First-principles data

Crystal & Space group & System & Functional & Remark & Result & measured \\
\hline
trigonal Cd₃HgSe₂Te₂ & P3m1 & - & GGA-PBEsol & - & atomic volume 31.2 Å³/atom & - \\
tetragonal Rh₆CuNiAl₄ & I4/mmm & -2.25% (100) biaxial strain & PET-OMat-S (machine-learned potential) & - & strain energy 16.88 meV/atom; mean biaxial stress (tension positive) -9.487 GPa & - \\
rhombohedral Lu₅N₄ & R-3m & keeping the Sc₅N₄ lattice & HSE06+D3(BJ) & - & average DOS within approximately ±0.2 eV of the Fermi level 0.207 states/eV per atom & - \\
hexagonal La₂Ag₂SbP & P-6m2 & - & PET-OMat-S (machine-learned potential) & - & formation energy per atom -0.75 eV/atom & - \\
MnRh & Pm-3m & +2.4% biaxial strain in the (110) plane & GGA-PBEsol & without LO-TO splitting & highest Γ-point phonon frequency 233 cm^-1 & - \\
tetragonal NbPtCu₂ & P4/mmm & - & OFR2 & - & atomic volume 14.2 Å³/atom & - \\
rhombohedral Cd₃ZnSTe₃ & R3m & - & GGA-PBEsol & - & lowest zone-center optical phonon frequency (negative if imaginary) 24.41 cm^-1 & - \\
orthorhombic Cs₂PdPt₂Se₄ & Fmmm & - & r²SCAN & doubtful & ⟨ε∞⟩ 6.425; static refractive index n(0) averaged over directions 2.535 & - \\
CaCu4In & F-43m & - & v2-sregTM & - & average DOS within approximately ±0.2 eV of the Fermi level 0.470 states/eV per atom & - \\
rhombohedral Bi & - & -1.6% (11-20) biaxial strain & HSE12 & without LO-TO splitting & highest Γ-point phonon frequency 121 cm^-1 & unstrained Bi (rhombohedral (A7), R-3m): highest zone-centre phonon 98 cm⁻¹ (Raman) \\
1T-GeI₂ & - & +1.5% (0001) biaxial strain & LDA & without LO-TO splitting & highest Γ-point phonon frequency 174 cm^-1 & - \\
orthorhombic Fr₂NaTl₃Cl₆ & Amm2 & - & r2SCAN+rVV10 & - & atomic volume 35.8 Å³/atom & - \\
Ir2ZnAl & Fm-3m & - & PET-OMat-S (machine-learned potential) & - & atomic volume 13.8 Å³/atom & - \\
tetragonal Li₂MnSnSe₄ & I-4 & - & BLYP & - & effective mass of electrons 1.33 m_e & - \\
IrPdSi2 & Pmn21 & - & r²SCAN & - & atomic volume 14.5 Å³/atom & - \\
CdPb3Ga4O10 & P1 & - & GGA-PBEsol & doubtful & hole effective mass (harmonic mean over directions) 1.869 m_e & - \\